DFT results

PBEsol gives W₂AlCuO₈ (space group #3) a volume per atom of 10.3 Å³ per atom.
MACE-MPA-0 (machine-learned potential) gives SnHf₂Se₆ (space group #71) (at p = 4 GPa) a volume per atom of 22.7 Å³ per atom.
MACE-MPA-0 (machine-learned potential) gives Si₄CGe₃ (space group #38) (uniaxial [010] strain of -1%) an energy difference ΔE with respect to the unstrained lattice of 0.634 meV atom⁻¹ and a uniaxial tensile stress (negative in compression) of -1.104 GPa.
PBEsol gives B₈N₇P (space group #6) (uniaxial [010] strain of -1.6%) a theoretical band gap of 0.00 eV.
HSE06@PBE predicts that ordered In₀.₂₅Ga₀.₅Al₀.₂₅As (space group #6) has a theoretical band gap of 1.29 eV.
PBE predicts that TiMo (space group Pm-3m) has a bulk modulus B of 172 GPa.
r2SCAN predicts that Hg₂Na₂CSe (space group #187) (remark: doubtful: it includes the strain energy of another functional's geometry) has a ΔHf of 0.45 eV per atom.
PBE predicts that Cs2CuAlCl6 (space group P-3m1) has a theoretical band gap of 2.27 eV.
LDA predicts that ordered Cd₀.₇₅Zn₀.₂₅S₀.₇₅Se₀.₂₅ (space group #156) has an elastic tensor component C33 of 108.9 GPa, an elastic tensor component C44 of 16.19 GPa, a Voigt-Reuss-Hill Poisson ratio ν_VRH of 0.370, a polycrystalline P-wave velocity of 4.264 km s⁻¹, a polycrystalline shear wave velocity of 1.934 km s⁻¹ and a Debye temperature from elastic constants of 225.9 K.
MACE-MPA-0 (machine-learned potential) gives VTiHf₂Si₄ (space group #25) (remark: without LO-TO splitting) a highest optical phonon frequency at Γ of 368 1/cm.
PBE+D3(BJ) predicts that Ti2Sn2S7Se (space group P3m1) has a ΔHf of -0.90 eV per atom.
PBE+D3 gives ordered InGa₀.₅Al₀.₅O₃ (space group #8) (remark: doubtful: it includes the strain energy of another functional's geometry) a ΔHf of -1.92 eV per atom.
PBE+D3(BJ)-ATM gives ordered WSe₀.₅Te₁.₅ (space group #156) (at p = 6 GPa) a theoretical band gap of 0.36 eV.
PBE gives Cu₂SiO₄ (space group #141) ((001) biaxial strain, ε = +1.6%) a volume per atom of 11.3 Å³ per atom.
PBE gives ScBN₂ (space group #123) an elastic tensor component C13 of 132.4 GPa, an elastic tensor component C33 of 334.4 GPa and an elastic tensor component C44 of 108.5 GPa.
PBE+D3(BJ) gives TaMoS2Te2 (space group P3m1) (+0.8% biaxial strain in the (0001) plane) a near-Fermi-level density of states (DOS, window half-width ≈ 0.2 eV) of 0.581 states/eV per atom, an energy difference ΔE with respect to the unstrained lattice of 1.296 meV atom⁻¹ and a mean in-plane normal stress in the tension-positive convention of 1.503 GPa.
PBE predicts that rhombohedral Sb (uniaxial [112̄0] strain of +2%) has a lowest optical phonon frequency at Γ (imaginary shown as negative) of 97.43 1/cm.
PBE predicts that GaAuS₂ (space group #156) (keeping the AuInS₂ lattice) has a near-Fermi-level density of states (DOS, window half-width ≈ 0.2 eV) of 0.259 states/eV per atom and a Fermi velocity averaged over the Fermi surface of 3.632 10⁵ m/s.
MACE-MPA-0 (machine-learned potential) predicts that FeMnF₄ (space group #65) has a modulus of rigidity (Hill average) of 30.16 GPa and a Young's modulus E in the Hill approximation of 80.64 GPa.
PBEsol predicts that SnPt₂Re₂Sb (space group #160) has a theoretical density of 14.44 g/cm^3, a mean nearest-neighbor separation of 2.616 Å, a lattice constant a of 4.414 Å and a mean distance d_avg of the 4 nearest atoms from the Re site of 2.679 Å.
PBE predicts that V₂LiO₄ (space group #11) (uniaxial [001] strain of -1.5%) has a lattice constant a of 5.044 Å, a unit-cell parameter b of 5.802 Å, a c of 5.217 Å, a theoretical density of 3.761 g/cm^3, a mean nearest-neighbor separation of 1.925 Å and a minimum first-shell coordination distance d_min of O of 1.878 Å.
LDA predicts that AuCu2 (space group P-3m1) has a lowest optical phonon frequency at Γ (imaginary shown as negative) of 76.82 1/cm.
r2SCAN gives ordered Al₀.₂₅In₀.₅Ga₀.₂₅As (space group #111) (uniaxial [001] strain of +0.8%) an electron band mass of 0.05 m0.
WC predicts that TiNbRu2 (space group P4/mmm) (+1% biaxial strain in the (001) plane) has a theoretical band gap of 0.00 eV.
PBEsol predicts that Ni₂PtFe (space group #47) (+1.6% equibiaxial strain in (001), other strain components zero) has a near-Fermi-level density of states (DOS, window half-width ≈ 0.2 eV) of 1.133 states/eV per atom, a Fermi velocity averaged over the Fermi surface of 2.532 10⁵ m/s, a spin polarization near the Fermi level of -59.43 %, a highest spin moment of any atom of 2.873 Bohr magnetons and a mean in-plane normal stress in the tension-positive convention of 7.522 GPa.
GW (G0W0 from PBEsol) gives ScBiAl2O6 (space group R3) (+1.6% uniaxial strain along [0001]) (remark: doubtful: the step to a band edge, which was taken from another method's bands, may not hold here) a theoretical minimum direct energy gap of 4.564 eV.
LDA gives ordered Ge₀.₂₅Si₀.₇₅O₂ (space group #12) a direction-averaged hole mass mh (harmonic mean) of 1.236 m0.
PBE predicts that Ga5AlP6 (space group P3m1) (+1% uniaxial strain along [1-100], other dimensions held) has a direction-averaged hole mass mh (harmonic mean) of 0.261 m0, an energy difference ΔE with respect to the unstrained lattice of 0.889 meV atom⁻¹ and a uniaxial tensile stress (negative in compression) of 1.508 GPa.
rev-vdW-DF2 predicts that TiSiC₂ (space group #156) (keeping the ZrSiC₂ lattice) has a direction-averaged hole mass mh (harmonic mean) of 0.773 m0.
LDA predicts that Hf₃Si₃N₈ (space group #44) has a theoretical minimum direct energy gap of 1.358 eV.
CHGNet 0.3.0 (machine-learned potential) gives thortveitite-type Mg₂As₂O₇ (uniaxial [100] strain of -1.6%) a volume per atom of 12.2 Å³ per atom. As measured, unstrained Mg2As2O7 (C2/m) has a volume of 11.77 Å³/atom (diffraction).
PBE gives ordered HgSe₀.₂₅Te₀.₇₅ (space group #160) (uniaxial [0001] strain of -0.5%) an energy difference ΔE with respect to the unstrained lattice of 0.146 meV atom⁻¹ and a uniaxial tensile stress (negative in compression) of -0.247 GPa.